Calculated properties

Ti2NbVO8 (Cmm2), +2.4% uniaxial strain along [010] by MACE-MPA-0 (machine-learned potential) => mean atomic volume 11.4 A^3/atom
cubic BaMoO3, external pressure of 15 GPa by r2SCAN meta-GGA => lowest zone-center optical phonon frequency (negative if imaginary) 165.9 1/cm
thortveitite-type As2Mg2O7 by MACE-MPA-0 (machine-learned potential) => mean atomic volume 12.4 A^3/atom [experiment: volume = 11.77 Å³/atom (diffraction)]
AuCuO (Cmme) by DFT (PBEsol) => arithmetic mean of the Voigt and Reuss shear moduli 3.68 GPa, VRH-averaged elastic modulus E 10.93 GPa, ν_VRH 0.485, longitudinal sound velocity vl (polycrystalline) 3.497 km/s, shear sound speed (polycrystalline) 0.597 km/s, Debye characteristic temperature from elastic data 82.73 K
zinc-blende CuCl (F-43m) by DFT (PBEsol) => Debye characteristic temperature from elastic data 220.9 K [experiment: Debye temperature = 179 K]
ordered MgSn0.5Ge0.5O3 (Cm), ε_biax = -1.6% in the (100) plane by DFT (PBEsol) => mean atomic volume 11.6 A^3/atom
Li7TaAs4 (C2/c) by DFT (PBEsol) => electron band mass 0.66 m₀
CaMnSSe (Cm), +0.8% uniaxial strain along [100] by PET-OMat-S (machine-learned potential) => mean atomic volume 21.8 A^3/atom
ordered MgGe0.5Sn0.5N2 (Pc), ε_biax = -1% in the (001) plane by HSE06@PBE => calculated minimum direct band gap 2.851 eV
ordered ZnSe0.5Te0.5 (P3m1) by r2SCAN meta-GGA (remark: without LO-TO splitting) => maximum zone-center phonon frequency (no LO-TO splitting) 210 1/cm
AsMnNa (P4/nmm), ε_biax = +2.4% in the (110) plane by DFT (PBEsol) => strain along the (110) plane normal -1.043 %
B2 AuLi by rVV10 (remark: doubtful) => Fermi-surface average of vF 9.083 10⁵ m/s
C4Mo3Si2Ti3 (P3m1), at the lattice parameters of Ti3Ta3C4Si2 by DFT-LDA => near-Fermi-level density of states (DOS, window half-width ≈ 0.4 eV) 0.532 states/eV per atom
HfSi5N8 (Pm) by PET-MAD-S 1.6 (machine-learned potential) => mean atomic volume 11.4 A^3/atom
antifluorite Mg2Sn (Fm-3m) by LAK => mean atomic volume 26.6 A^3/atom [experiment: volume = 25.80 Å³/atom (diffraction)]
ordered Hf0.5Ti0.5SnO4 (P3m1), +0.5% uniaxial strain parallel to [0001] by MACE-MPA-0 (machine-learned potential) => strain energy 0.124 meV/atom, uniaxial stress (+ tensile, − compressive) 0.275 GPa